Formula	Symmetry	Theory	Result	expt.
ZrAs<sub>2</sub>	Pnma	r²SCAN	volume per atom 19 A^3/atom	volume 18.87 Å³/atom (diffraction)
Hf<sub>2</sub>BCl<sub>2</sub>	P-3m1	r²SCAN+rVV10	volume per atom 19 A^3/atom	-
LiBaCl<sub>3</sub>	Imma	PBE0	volume per atom 24 A^3/atom	-
MoO<sub>3</sub>	C222<sub>1</sub>	r²SCAN+D4	enthalpy of formation -2.0 eV atom⁻¹	MoO3 (MoO3 type, Pnma): formation enthalpy -745.6 kJ/mol (298 K)
La3Bi2SbTe2	I4/mmm	r²SCAN	volume per atom 34 A^3/atom	-
Ca<sub>2</sub>SnGeTe<sub>4</sub>	Cm	r²SCAN	high-frequency dielectric constant 14.03; frequency of the softest optical mode at the Brillouin-zone center 34 cm⁻¹; wavenumber of the highest vibrational mode at the Brillouin zone center with TO–LO splitting 187 cm⁻¹	-
Ca<sub>4</sub>Rh<sub>3</sub>H<sub>12</sub>	Im-3m	phonons alone in PBEsol, at 300 K	electron mean free path at 300 K 49.4 nm	-
TbSc<sub>4</sub>S<sub>5</sub>	R-3m	anisotropic Eliashberg theory in PBEsol	anisotropic Eliashberg T<sub>c</sub> 5.7 K	-